Simulation summary

Calculations on the (110) surface of PtAg in P4/nmm (7.9 Å film) with r2SCAN meta-GGA yield a work function of 4.83 eV.

With r2SCAN meta-GGA, we obtain for Nb at the Cd position (Nb_Cd) in wurtz-stannite CdAg₂SiS₄ (1 in 4) a substitution energy of 1.78 eV.

Calculations on a neutral In-on-Bi antisite defect (In_Bi) in indium bismuth oxide (InBiO₄) in P2/c (24-atom cell) with PBEsol+D3 (remark: doubtful) yield a calculated widest gap near the Fermi level of 1.339 eV.

Calculations on a neutral Zr interstitial (Zrᵢ) in Sn₂Zr₂S₇Se in Pm (24-atom cell, from the pure elements) with DFT-LDA (remark: doubtful: it includes the strain energy of another functional's geometry) yield a formation energy of -4.05 eV.

Calculations on RbKCl2 in Fm-3m with DFT (PBEsol) yield an elastic constant C44 of 7.41 GPa, a Poisson's ratio (Hill average) of 0.279, a longitudinal speed of sound in a polycrystal of 3.540 km/s, a transverse speed of sound in a polycrystal of 1.959 km/s and an elastic Debye temperature of 214.9 K. In the lab, K0.5Rb0.5Cl (alloy, rock salt, Fm-3m) shows a Poisson's ratio of 0.288 (300 K, Hill average from single-crystal constants, resonance), a longitudinal speed of sound of 3.393 km/s (300 K, Hill average from single-crystal constants, resonance), a transverse speed of sound of 1.851 km/s (300 K, Hill average from single-crystal constants, resonance) and a Debye temperature of 191 K (300 K, from elastic constants, Hill average from single-crystal constants, resonance).

With HSE06+D3(BJ), we obtain for an ultrathin sheet of ThSe₂Cl₂ in C2/m (2 layers) a mean electron effective mass of 1.36 electron masses.

Calculations on BeO in P42/mnm with DFT-LDA yield a volume of 7.0 Å³ per atom. Experimentally, it has a volume of 6.97 Å³/atom (diffraction).

Calculations on Pd₃TeSe₃ in Cm with r2SCAN meta-GGA yield a mean distance from Te to its 4 nearest neighbours of 2.723 Å and a mean distance from Se to its 4 nearest neighbours of 2.601 Å.

With HSE06 hybrid DFT, we obtain for the (001) surface plane of Ga₄SiO₈ in C2/m (7.5 Å film) a calculated smallest direct gap of 2.756 eV.

With HSE06 hybrid DFT, we obtain for SnSi₂O₆ in C222 (remark: doubtful: the cell and its end members may not have kept one structure) an energy of mixing from SiO2 and SnO2 in the P6222 structure of 1.216 meV/atom.

Calculations on Al at the Sb position (Al_Sb) in titanium niobium gallium antimonide (Ti₇Nb₃Ga₃Sb₃) in P6̄2m (1 in 6) with HSE06 hybrid DFT yield a density of states within about 0.4 eV of the Fermi level of 0.555 states/eV per atom.

With r2SCAN+SOC, we obtain for Zr6NbRh5 in Immm (remark: doubtful: it includes the strain energy of another functional's geometry) a formation energy of -0.70 eV per atom.